First-principles data

[derived from ABINIT (r2SCAN) and from the RPA on the volume (on r2SCAN's orbitals)] Li4Ge3 [Immm]: RPA-induced shrinkage = 1.8 %
[r2SCAN meta-GGA] MgGa2GeN4 [I-42m], (110) surface: surface energy per unit area = 1.99 J/m²
[HSE06 hybrid DFT] RbLiCdO2 [C2/m]: calculated E_g = 2.64 eV
[r2SCAN+U] Ca3CoMnO6 [C2/c, No. 15]: ρ = 4.32 g cm⁻³, decomposition energy ΔE_d (compound minus competing phases) = -31 meV/atom
[r2SCAN+U] Mn2O3 [Pbca]: cell volume per atom = 10.6 Å3/atom [measured: volume = 10.44 Å³/atom (diffraction)]
[HSE06 fit to orders] 4H-BaMnO3, transition: Néel: mean-field Néel temperature T_N from HSE06 energy mapping = 235 K, Weiss temperature θ from exchange constants fitted to HSE06 spin-configuration energies = -262 K, magnon bandwidth W from a fit to HSE06 energies of magnetic configurations = 40 meV, magnon speed from a fit to HSE06 energies of magnetic configurations = 12.5 km s⁻¹
[derived from diffusion Monte Carlo on cohesion (with LDA's fixed nodes) and from the RPA on formation and cohesion (on r2SCAN's orbitals)] augelite Al2(PO4)(OH)3: RPA underestimation of the cohesive energy = 0.27 eV atom⁻¹
[r2SCAN+rVV10] Cs3Li2Cl5 [Imm2, No. 44]: modulus of rigidity (G) = 11 GPa, Young's modulus (Y) = 29 GPa
[diffusion Monte Carlo on cohesion (with LDA's fixed nodes, against r2SCAN)] RbOH [P21/m, No. 11]: diffusion Monte Carlo correction to the cohesive energy = 0.02 eV atom⁻¹
[HSE06 hybrid DFT] ZnTa2N4 [Fd-3m, No. 227]: formation energy = -0.88 eV atom⁻¹
[r2SCAN meta-GGA] SrAuGa [Imm2, No. 44]: modulus of rigidity (G) = 23 GPa, Young's modulus (Y) = 61 GPa
[r2SCAN meta-GGA] pyrochlore Lu2Sn2O7: ρ = 8.50 g cm⁻³, decomposition energy ΔE_d (compound minus competing phases) = -18 meV/atom, E_coh = 5.98 eV atom⁻¹